Crystal; Symmetry; System; Functional; Average volume per atom [Å³/atom]; measured
Al3Ru4Mo; P4/mmm; -; MS0; 13.6; -
PdSrAs; I41md; -; r2SCAN meta-GGA; 23.4; -
orthorhombic AgCNS; -; -; DFT-LDA; 18.1; volume 20.16 Å³/atom (diffraction)
berndtite (stannic sulfide); P-3m1; -; HSE06+D3(BJ); 21.7; -
Li2ZnBr4; P-42m; -; SG4; 27.3; Li2ZnBr4 (Pnma): volume 24.79 Å³/atom (diffraction)
rubidium aluminate; I-42d; -; r2SCAN meta-GGA; 15.5; RbAlO2 (Fd-3m): volume 15.47 Å³/atom (diffraction)
MnP-type zirconium monotelluride; Pnma; -; MACE-MPA-0 (machine-learned potential); 24.5; volume 24.20 Å³/atom (293 K, diffraction)
InRh2Mn; R-3m; -; r2SCAN meta-GGA; 15.3; -
diindium trioxide; C2/m; -; r2SCAN meta-GGA; 12.2; In2O3 (R-3c): volume 12.61 Å³/atom (diffraction)
bismuth orthotantalate; I41/a; -; PET-MAD-S 1.6 (machine-learned potential); 13.2; BiTaO4 (Pnna): volume 13.72 Å³/atom (diffraction)
Mg4Ta2O9; P63/m; -; r2SCAN meta-GGA; 11.1; Mg4Ta2O9 (P-3c1): volume 10.82 Å³/atom (diffraction)
Ta2NbMoC3; R3m; -; SG4; 11.8; -
Cu3Au-type Ir3Nb; -; -; SCAN; 14.4; volume 14.72 Å³/atom (diffraction)
Al2TiSr3O9; P-3m1; (0001) in-plane biaxial strain of +1%; GGA-PBEsol; 11.3; -
In4RbI5; I4/m; (001) in-plane biaxial strain of +2.25%; r2SCAN+rVV10; 44.2; -
BiSbSTeSe; Cm; -; rVV10; 30.3; -
AlB2P2As; Imm2; -; GGA-PBEsol; 14.9; -
LiRb2AsF6; Fm-3m; -; r2SCAN+D3(BJ)-ATM; 14.4; -
GaZn2PdBa; Imm2; P = 2 GPa; PET-MAD-S 1.6 (machine-learned potential); 20.7; -
LaTiNi2Ge2; P-3m1; -; r2SCAN meta-GGA; 17.3; -
Au4Si; I-42m; [110] axis strained uniaxially by -1.5%; GGA-PBEsol; 17.5; -
Lu2SrS2H4; I4/mmm; [100] axis strained uniaxially by +0.5%; AM05; 14.2; -
Sr3Y2O6; I4/mmm; -; SevenNet-0 (machine-learned potential); 17.7; -
molybdenum monocarbide; Cmcm; P = 4 GPa; r2SCAN-L; 11.0; -